How well do first-principles methods describe Cs2NaMn(CN)6 (P21/c)?

Highest zone-center phonon (calculated without LO-TO splitting): lab: 2122 cm⁻¹ (powder, infrared absorption) | calculated: DFT (r2SCAN) 2179 cm⁻¹